Calculated properties

Zn3Pb2SiCl18, sheet | r²SCAN | electron effective mass m*: 1.83 m_e
C3Ge5 (P-43m, no. 215) | GGA-PBE | mass density: 5.575 g/cm3 | mean nearest-neighbour distance: 2.107 Å | lattice parameter a: 4.917 Å | avg. distance from C to its 4 NNs: 2.080 Å | avg. distance from Ge to its 4 NNs: 2.165 Å
Cu3Ni (Pm-3m, no. 221), (111) facet, 8.2 Å slab | SevenNet-l3i5 (machine-learned potential) | surface formation energy: 1.4 J/m^2
Ge5Si7 (P3m1), neutral Ge vacancy (site 1 of 5), 36-atom cell | r²SCAN (remark: doubtful: the moment doesn't fit the electron count, so bands are partly filled on this k-mesh) | cell spin magnetic moment: 0.746 Bohr magnetons | maximum spin magnetic moment on a single atom: 0.134 Bohr magnetons
C54-Si2Ti, (010) facet, 10.2 Å slab | r²SCAN+D3(BJ) | electron work function: 4.7 eV [experiment: Si2Ti (Fddd): work function = 3.95 eV]
ordered CdSe0.5Te0.5 (P4/nmm, no. 129), (100) facet, 4.2 Å slab | GGA-PBEsol | surface formation energy: 0.3 J/m^2
O2Zr (Pnma, no. 62), (010) facet, 8.0 Å slab | MACE-MPA-0 (machine-learned potential) | surface formation energy: 0.6 J/m^2 [experiment: O2Zr (monoclinic, P21/c): mean surface energy = 2.9 J/m² (surface enthalpy, hydrated surface, averaged over facets, calorimetry on nanoparticles)]
In3Al2P2As3 (Cm) | GGA-PBEsol | volume per atom: 25 Å^3/atom
GeSi2C2Sn (P3m1), Ga substituting for Ge, 1 in 4 | GGA-PBEsol | electronic density of states near the Fermi level (within about 0.4 eV): 0.132 states/eV per atom
CGe (R-3m, no. 166), (11-20) facet, 6.5 Å slab | HSEsol | electron work function: 5.2 eV
MgZn2O3 (P3m1), Y substituting for Mg (site 1 of 2), 1 in 6 | MACE-MPA-0+D3(BJ) (machine-learned potential) | substitution energy E_sub: -0.3 eV
cubic Si2Sr | SevenNet-0 (machine-learned potential) | formation enthalpy: -0.4 eV/atom [experiment: Si2Sr (I41/amd): formation enthalpy = -120.9 kJ/mol (298 K, Knudsen effusion mass spectrometry and weight loss)]